crystal, symmetry, system, measured, functional, remark, result
strontium zirconate, P4mm, -, "SrZrO3 (Pnma): density 5.52 g/cm³ (theoretical (X-ray) density, alternative report)", PBE, -, D_calc 5.145 g/cm³; average nearest-neighbor distance ⟨d_NN⟩ 2.187 Å; lattice constant a 4.162 Å; c-axis lattice parameter 4.227 Å; shortest distance between zirconium and a neighbouring atom 2.024 Å
ScGaO3, C2/c, -, -, MACE-MPA-0 (machine-learned potential), -, average volume per atom 13 Å³ per atom
InGaO3, C2/m, at 8 GPa, InGaO3 (P63/mmc) at ambient pressure: volume 11.42 Å³/atom (diffraction), r²SCAN, -, average volume per atom 11 Å³ per atom
1T-hafnium diselenide, P-3m1, -, band gap 1.13 eV (n-type), GW (G0W0 from PBE), -, computed bandgap energy 0.9 eV
double perovskite strontium copper tungstate, -, +1.5% [100] uniaxial strain, -, PBE, -, net magnetization 0.1 μB/atom
TaNbO5, Pm, -, -, r²SCAN, -, softest optical mode frequency at q = 0 (negative if unstable) -190.3 cm-1
Mo2SiN, P4/mmm, -, -, PET-OMat-S (machine-learned potential), -, formation energy per atom 0.4 eV atom⁻¹
NaPAsI, P4mm, -, -, PBEsol, -, average volume per atom 29 Å³ per atom
InSbSeTe2, -, "free-standing 2D crystal, lattice fixed to that of BiSbSeTe2", -, LAK, doubtful, ionization energy 5.7 eV
KBe2BO3F2, R-3c, -, -, PBEsol, -, formation energy per atom -2.9 eV atom⁻¹
Li4Nd6Mn12Pd, Im-3m, -, -, PBE, 4f levels left out, "computed k-mesh bandgap (can be wider than the actual bandgap, values under 0.1 eV given as 0) 0.00 eV"
antimony sulfobromide, Pnma, "(010) biaxial strain, ε = -1%", unstrained SbSBr (Pnma): volume 26.75 Å³/atom (diffraction), PBE+D3(BJ), -, average volume per atom 26 Å³ per atom
Ir3NiGe2Si2, Pm, -, -, PBEsol, -, density of states within about 0.2 eV of the Fermi energy 0.274 states/eV per atom
CoAgCu, P3m1, -, -, AM05, -, net magnetization 0.0 μB/atom
ordered Cs0.5Rb0.5Cl0.75Br0.25, P4mm, -, -, PET-MAD-S 1.6 (machine-learned potential), -, average volume per atom 34 Å³ per atom
WRuP2, Pmn21, +4.5% shear strain between [100] and [001], -, PET-OMat-S (machine-learned potential), -, E_strain 9.088 meV per atom; stress in shear 4.681 GPa
antiperovskite La3InN, Pm-3m, "(001) biaxial strain, ε_∥ = -3%, ε_⊥ = 0", -, PBEsol, -, softest optical mode frequency at q = 0 (negative if unstable) 74.14 cm-1
ordered CuIn0.5Ga0.5O2, P-3m1, "[0001] axis strained by +2%, remaining dimensions unchanged", -, PBE, doubtful: the gap is so narrow that the bands may be inverted, directional harmonic mean hole mass ⟨1/m_h*⟩⁻¹ 2.396 mₑ
KTlCl2, P-3m1, lattice fixed to that of KTlBr2, -, HSE06, -, computed minimum direct band gap 4.540 eV
Na2AgI3, P-3m1, -, -, PBEsol, -, static dielectric constant 10
phosphorus tribromide, P63, -, -, r2SCAN+D3(BJ), -, directional harmonic mean hole mass ⟨1/m_h*⟩⁻¹ 6.078 mₑ; Voigt–Reuss–Hill shear modulus 3.92 GPa; Young's modulus (Voigt–Reuss–Hill average) 10.02 GPa; second-order elastic constant C11 13.52 GPa; second-order elastic constant C12 3.68 GPa
PbMg4SeTe4, R3m, -, -, PET-MAD-S 1.6 (machine-learned potential), -, average volume per atom 34 Å³ per atom
Al2PAs, R3m, +1% biaxial strain in the (0001) plane, -, PBEsol, -, lattice strain Δd/d_0 of the (0001) planes -0.541 %
W3TeO12, Pmm2, -, -, PBE, doubtful: it includes the strain energy of another functional's geometry, formation energy per atom -1.8 eV atom⁻¹
Sn3GeTe3Se, R3m, -3% biaxial strain in the (0001) plane, -, PBE, -, E_strain 8.596 meV per atom; half-trace of the in-plane stress tensor (compression negative) -1.353 GPa
HfSnO4, P21/m, "(010) biaxial strain, ε = -0.5%", -, PBEsol, -, maximum first-shell Hf–neighbour separation r_max 2.347 Å; lattice strain Δd/d_0 of the (010) planes 0.392 %
Cd2SSe, R3m, -, -, SevenNet-0 (machine-learned potential), -, bulk modulus K 47 GPa
ZnSiSe3, Cm, -, -, HSE06@PBE, -, computed bandgap energy 1.2 eV
willemite-II silicon nitride, -, -, -, r²SCAN, doubtful: it includes the strain energy of another functional's geometry, relative total energy (P63/m phase taken as zero) 99.44 meV per atom
vysotskite (palladium sulfide), -, -, -, r²SCAN, -, second-order elastic constant C33 203.4 GPa; second-order elastic constant C44 26.48 GPa; Poisson's ratio (Voigt–Reuss–Hill average) 0.370; polycrystalline longitudinal elastic wave velocity v_l 5.115 km/s; isotropic aggregate V_S 2.322 km/s; Debye temperature derived from elastic moduli 300.9 K
Pt4SiPb3, Pm, -, -, TPSS, -, computed bandgap energy 0.0 eV
BaPb2Ti3O9, Cmmm, -, -, mBJ, -, computed minimum direct band gap 2.369 eV